Simulation summary

PBEsol gives an As dopant on a Si site (AsSi) (next to 4 Hf and 4 Si) in monoclinic HfSi2 [C2/c] (1 out of 20) a density of states N(E) averaged over approximately EF ± 0.4 eV of 0.289 states/eV per atom.
PBE gives a Ga dopant on a Si site (GaSi) (site 1 of 2) in trigonal CGe3Si2 [P3m1] (1 out of 8) a density of states N(E) averaged over approximately EF ± 0.4 eV of 0.123 states/eV per atom.
PBE+D3(BJ) gives orthorhombic MoReS3Se [Pmn21] a density of states N(E) averaged over approximately EF ± 0.4 eV of 0.425 states/eV per atom.
LAK gives a Cu dopant on a Co site (CuCo) in orthorhombic CoFeNiPt [Pmmm] (25% Cu-doped) a density of states N(E) averaged over approximately EF ± 0.4 eV of 0.434 states/eV per atom, a degree of spin polarisation around EF of -47.82 %, a total magnetic moment per cell of 23.11 Bohr magnetons and a maximum local spin moment of 3.357 Bohr magnetons.
LDA predicts that Li substituting for Cu in a sheet of CuC2N2S2 (1 in 5) has a density of states N(E) averaged over approximately EF ± 0.4 eV of 0.301 states/eV per atom.
vdW-DF-C09 gives an As dopant on a S site (As_{S}) (next to 3 W) in trigonal S2Se2VW [P3m1] (25% As-doped) a density of states N(E) averaged over approximately EF ± 0.4 eV of 0.531 states/eV per atom, a degree of spin polarisation around EF of -9.37 %, a total magnetic moment per cell of 1.104 Bohr magnetons and a maximum local spin moment of 0.647 Bohr magnetons.
LDA predicts that hexagonal close-packed Ca (remark: doubtful) has a density of states N(E) averaged over approximately EF ± 0.4 eV of 1.245 states/eV per atom.
PBE gives Hf2Nb4B2C3 [C2] a density of states N(E) averaged over approximately EF ± 0.4 eV of 0.328 states/eV per atom and a mixing enthalpy with respect to C2 Hf2Nb4C5 and C2 Hf2Nb4B5 of -17.99 meV atom⁻¹.
PBE predicts that a neutral Nb vacancy in WC-type NbN [P-6m2] (36-atom cell) (remark: doubtful) has a density of states N(E) averaged over approximately EF ± 0.4 eV of 0.198 states/eV per atom.
SCAN gives a Ru dopant on a Mn site (RuMn) in orthorhombic Al6Mn (1 out of 4) a density of states N(E) averaged over approximately EF ± 0.4 eV of 0.276 states/eV per atom.
PBE+D3(BJ) predicts that Te substituting for S (next to 3 Mo) in MoVS4 [P-6m2] (1 in 16) has a density of states N(E) averaged over approximately EF ± 0.4 eV of 0.340 states/eV per atom, a degree of spin polarisation around EF of -22.00 %, a total magnetic moment per cell of 2.838 Bohr magnetons and a maximum local spin moment of 0.599 Bohr magnetons.
PBE gives a Fe dopant on a Co site (FeCo) (site 2 of 2) in orthorhombic Co3NiSi8 [Pmmm] (1 out of 6) a density of states N(E) averaged over approximately EF ± 0.4 eV of 0.310 states/eV per atom.
PBEsol predicts that W substituting for Nb in Nb2N [P-3m1] (1 in 18) has a density of states N(E) averaged over approximately EF ± 0.4 eV of 0.469 states/eV per atom.
r2SCAN+rVV10 predicts that a P dopant on a S site (PS) in trigonal Pt2SSe2Te [P3m1] (1 out of 4) has a density of states N(E) averaged over approximately EF ± 0.4 eV of 0.237 states/eV per atom.
LDA gives a vanadium dopant on a Zr site (site 5 of 6) in monoclinic Co4GeSi5Zr6 [Cm] (8.33% V-doped) a density of states N(E) averaged over approximately EF ± 0.4 eV of 0.749 states/eV per atom.
optB88-vdW predicts that an As dopant on a Si site (AsSi) (site 1 of 2) in rhombohedral LaSi8Sr3 [R32] (1 out of 16) has a density of states N(E) averaged over approximately EF ± 0.4 eV of 0.348 states/eV per atom.
revPBE gives orthorhombic CoMnSi [Pnma] a density of states N(E) averaged over approximately EF ± 0.4 eV of 0.779 states/eV per atom, a degree of spin polarisation around EF of -9.47 % and a maximum local spin moment of 2.471 Bohr magnetons. Experiment gives it an ordered moment of 3 μB (TiNiSi type, for Mn, approximate).
r2SCAN+rVV10 predicts that a Si dopant on an In site (SiIn) in trigonal AsGaInN [P3m1] (1 out of 9) has a density of states N(E) averaged over approximately EF ± 0.4 eV of 0.230 states/eV per atom.
r2SCAN gives a Zr dopant on a Hf site (ZrHf) in orthorhombic HfSi4Ti [F222] (1 out of 6) a density of states N(E) averaged over approximately EF ± 0.4 eV of 0.314 states/eV per atom.
LAK predicts that a neutral interstitial O atom (O_{i}) in tetragonal BW2 [I4/mcm] ((001)-oriented, in-plane biaxial strain of -2%, supercell size 24 atoms) has a density of states N(E) averaged over approximately EF ± 0.4 eV of 0.446 states/eV per atom.
optB88-vdW predicts that a neutral W vacancy in Ti2WSi6 [C222] (36-atom cell) has a density of states N(E) averaged over approximately EF ± 0.4 eV of 0.349 states/eV per atom.
optB88-vdW predicts that a Sn dopant on a Si site (SnSi) (next to 1 Co and 3 Ni) in orthorhombic CoNi3Si8 [Pmmm] (1 out of 16) has a density of states N(E) averaged over approximately EF ± 0.4 eV of 0.237 states/eV per atom.
PBEsol predicts that Heusler TiCo2Sn [Fm-3m] has a density of states N(E) averaged over approximately EF ± 0.4 eV of 0.581 states/eV per atom, a degree of spin polarisation around EF of -5.11 % and a maximum local spin moment of 1.011 Bohr magnetons. Experimentally, it has an ordered moment of 1.03 μB (for Co, Moment per Co).
r2SCAN predicts that an As dopant on a Si site (AsSi) (site 4 of 4) in monoclinic IrNi3Si4 [Pm] (1 out of 16) has a density of states N(E) averaged over approximately EF ± 0.4 eV of 0.278 states/eV per atom.